DFT results

Task: estimate the r²SCAN50 result for monoclinic As4 Se5 (#11) (pressure: 6 GPa).
Answer: computed band gap 3.12 eV

Q: What does HSE06 give for tetragonal Ag4 Sb1 Sn1 (#123) (+1.5% (110) biaxial strain)?
A: The computed band gap is 0.00 eV.

Task: estimate the GW (G0W0@r²SCAN) result for tetragonal Ga2 O6 Sr3 (#139).
Answer: computed band gap 3.00 eV

Task: estimate the HSE06 result for monoclinic B2 Cu2 S1 Se1 Te2 (#5).
Answer: computed band gap 1.75 eV

Q: What does DD-RSH-CAM give for hexagonal BaO (barium oxide) (#186)?
A: The computed band gap is 5.00 eV.
When BaO (Fm-3m) is measured, the band gap is 3.95 eV.

Q: What does HSE06 give for Ga2AlP2As (P3m1) (+1.2% biaxial strain in the (0001) plane)?
A: The computed band gap is 2.13 eV.

Q: What does r²SCAN give for monoclinic V2S5 (vanadium pentasulfide) (#11)?
A: The computed band gap is 0.00 eV.

Task: estimate the HSE06 result for orthorhombic As2 Ge2 O1 (#36).
Answer: computed band gap 1.50 eV

Task: estimate the PBEsol result for monoclinic As3 Be1 Cd1 Sb1 Sn2 (#8) (-1.2% (001) biaxial strain).
Answer: computed band gap 0.00 eV

Task: estimate the r²SCAN0 result for monoclinic ordered Sc0.5Ga0.5N (#10).
Answer: computed band gap 3.46 eV

Task: estimate the HSE06 result for monoclinic S4 Se1 Sn1 (#10) (pressure: 4 GPa).
Answer: computed band gap 1.43 eV

Task: estimate the TM result for B2 PdCu (Pm-3m) (-1.5% biaxial strain in the (111) plane).
Answer: computed band gap 0.00 eV
In the lab, unstrained PdCu (Pm-3m) shows a band gap of 0 eV (metallic, no gap).

Task: estimate the HSE06 result for LiSrSb (P4/nmm).
Answer: computed band gap 1.30 eV

Q: What does rVV10 give for B19 VPt (#51) ([001] axis strained by +4.5%, remaining dimensions unchanged)?
A: The computed band gap is 0.00 eV.

Task: estimate the HSE06 result for tetragonal As1 Cu1 Na2 Se4 (#121) (keeping the Na2CuAsS4 lattice).
Answer: computed band gap 1.24 eV

Q: What does BEEF-vdW give for monoclinic Bi3 O2 S4 Sb1 (#8)?
A: The computed band gap is 1.52 eV.

Task: estimate the HSE06 result for monoclinic Br3 I2 In1 Tl4 (#12).
Answer: computed band gap 2.48 eV

Task: estimate the HSEsol result for orthorhombic ordered Zr0.25Hf0.75C (#47).
Answer: computed band gap 0.00 eV

Q: What does HSE06 give for tetragonal Cu1 O1 Te1 Y1 (#129)?
A: The computed band gap is 2.13 eV.

Task: estimate the LAK result for Zr2CoRh (P4/mmm).
Answer: computed band gap 0.00 eV

Q: What does HISS give for cubic Cl6 Cs2 Li1 Tl1 (#225) (biaxially strained by +1.5% in the (001) plane, cell otherwise fixed)?
A: The computed band gap is 3.39 eV.

Q: What does HSE06 give for tetragonal Al2 In1 P3 (#119) (+2% (001) biaxial strain)?
A: The computed band gap is 2.29 eV.

Task: estimate the AM05 result for rhombohedral As1 P1 Sn1 Zn1 (#160) (remark: doubtful: the gap is so narrow that the bands may be crossed or inverted).
Answer: computed band gap 0.04 eV

Task: estimate the TASK result for tetragonal Li6 S2 Se1 (#139) (-0.75% (001) biaxial strain).
Answer: computed band gap 4.76 eV

Q: What does HISS give for monoclinic Ag2 O7 P2 (#12) ([001]–[010] shear strain: +3.38%)?
A: The computed band gap is 0.57 eV.

Task: estimate the r²SCAN result for InGa2BSb3P (Cm).
Answer: computed band gap 0.00 eV

Q: What does HSE06 give for InAl3Sb4 (Cm)?
A: The computed band gap is 1.55 eV.

Q: What does HSE06 give for trigonal Ca2 F6 Mg1 (#162) (uniaxial [0001] strain of -1.5%)?
A: The computed band gap is 9.01 eV.

Task: estimate the HSE06 result for In3Al2AsSb4 (R3m) (-1.5% biaxial strain in the (0001) plane).
Answer: computed band gap 0.35 eV

Q: What does HSE06 give for HgGeS (P3m1) (-1.2% biaxial strain in the (0001) plane)?
A: The computed band gap is 0.85 eV.

Q: What does rSCAN give for cubic Ag1 Ba1 Bi1 Sr1 (#216) (pressure: 4 GPa) (remark: doubtful: the gap is so narrow that the bands may be crossed or inverted)?
A: The computed band gap is 0.09 eV.

Q: What does r²SCAN give for Sr4AuGa (P4/mmm)?
A: The computed band gap is 0.00 eV.